DFT results

Crystal  Space group  System  Functional  Remark  Result  experiment
MgAl6SiC4O4  Pm  -  r²SCAN  -  D_calc 3.05 g/cm3; E_coh 5.84 eV atom⁻¹  -
LuScCo2Ni2  Imm2  -  r²SCAN  -  V/N 14 Å³ per atom  -
Tb2W2Si2C  C2/m  -  r²SCAN  -  formation energy from the elements -0.6 eV atom⁻¹  -
IK₃Sb  C2/m, #12  -  r2SCAN+rVV10  -  V/N 44 Å³ per atom  -
solid solution of 10 mol% SnS in SnSe, Na-doped at a level of 10^20.05 cm⁻³, after growth at 400 °C with anion share 0.85  -  -  VASP (PBEsol)  -  log₁₀ of the hole density in cm⁻³ 20.06; acceptor energy level 0.00146 eV; base-10 logarithm of the compensating charge per cubic centimeter 13.08; log10 of the solubility limit in cm⁻³ 20.42; supersaturation expressed as a chemical potential difference -0.146 eV  -
GaLaZn  P-6m2, #187  -  r²SCAN  -  V/N 23 Å³ per atom  -
Bi₂O₁₃P₄  C2/c, #15  -  r²SCAN  -  V/N 14 Å³ per atom  volume 13.81 Å³/atom (diffraction)
α-BrHfN  -  -  r2SCAN+D4  -  D_calc 7.05 g/cm3; formation energy ΔE_cp relative to the most competing phases 11 meV atom⁻¹  -
CI₂Sc₂  R-3m, #166  -  optB86b-vdW  -  D_calc 5.16 g/cm3; formation energy ΔE_cp relative to the most competing phases 25 meV atom⁻¹; density of states at the Fermi level 0.07 per eV per atom  -
rhombohedral FLaO  R-3m, #166  -  r²SCAN  -  self-trapping energy of the hole polaron 0.62 eV; self-trapped hole level depth 2.08 eV; activation energy for hole hopping 0.15 eV  -
O₂Rb₂Sn  P2₁/c, #14  (110) surface  r2SCAN+rVV10  -  surface energy 0.4 J m-2  -
Lu₃Si₅ on silicon with a substrate doping of 3 × 10²⁰ cm⁻³  -  -  VASP (PBE)  -  n-type SBH -0.00183 eV; depth at which the Fermi level lies in the slab's own bands 0.0018 eV; log₁₀ ρ_c,n -9.40 Ω cm²; log10 of the p-type specific contact resistivity -8.39 Ω cm²  -
BaAuBi  P63/mmc  -  r2SCAN+rVV10  -  formation energy from the elements -0.9 eV atom⁻¹  -
Ni2InGa2  P-3m1  -  r²SCAN  -  calculated energy band gap 0.0 eV  -
In₂Te₃  Cc, #9  antimony-on-tellurium substitution  the study of a defect (r2SCAN, against HSE06's band edges)  -  E_f(defect) at E_F = (E_V + E_C)/2 for the most favorable chemical potentials 0.57 eV  -
Hf₂N₂Po  C2/c, #15  (100) surface  r2SCAN+rVV10  -  work function φ 4.5 eV  -
Ge(111) terminated with 2/3 Cl and 1/3 As under +3% strain  -  -  VASP (PBE)  counted from the hydrogen-terminated face  surface stress increment 0.520 N/m  -
AlLiO₄Ti  Imma, #74  -  TASK  -  calculated TASK lowest direct band gap minus fundamental band gap 0.00 eV  -
Rb2LiTlCl6  Fm-3m  -  r2SCAN+rVV10  -  calculated energy band gap 2.1 eV  -
⅓ H + ⅓ N + ⅓ SiH3 on the C face of 3C-SiC(111) at −0.5% strain  -  -  Ours   (r2SCAN)  -  ionization energy I 5.47 eV; E_vac − E_CBM 3.79 eV  -
KLiNb₂O₆  R3, #146  -  HSE06+D3  -  calculated energy band gap 4.4 eV  -
InLaNi  C2/m, #12  -  r²SCAN  -  V/N 23 Å³ per atom  -
LiPbSbTh  P4/nmm, #129  -  r2SCAN+rVV10  -  magnetic moment per atom 0.0 μB/atom  -
BrEu₂N  R-3m, #166  -  r²SCAN  -  V/N 22 Å³ per atom  -
rhombohedral GaLaO₃  R-3c, #167  -  r²SCAN  -  magnetic moment per atom 0.0 μB/atom  -
Zr9Ni11  I4/m  -  r²SCAN  -  V/N 16 Å³ per atom  volume 16.13 Å³/atom (diffraction)
Be₂N₂Sr  I4/mcm, #140  -  r2SCAN+rVV10  -  magnetic moment per atom 0.0 μB/atom  -
Al3BPN3  P3m1  -  r²SCAN  -  V/N 11 Å³ per atom  -
Si₆Y₃Zr₇  P-62m, #189  -  r²SCAN  -  V/N 21 Å³ per atom  -
Ir on ZnS-capped GaP(110) (cap thickness: 3 atomic layers)  -  -  GGA-PBEsol  -  log10 of the mid-gap state density 12.49 per eV and cm²; work per unit area to separate the interface into two free surfaces 1.24 J m-2  -
CdIn₂S₄  I-4, #82  -  HSE06+D3  -  V/N 25 Å³ per atom  CdIn2S4 (Fd-3m): volume 22.48 Å³/atom (diffraction)
WS2, doped with 10^20.6 cm⁻³ Nb, grown at 1100 °C with anion share 0.75  -  -  VASP (PBEsol)  -  log₁₀ of the hole density in cm⁻³ 20.60; acceptor energy level 0.110 eV; log10 of the solubility limit in cm⁻³ 20.90; supersaturation expressed as a chemical potential difference -0.235 eV  -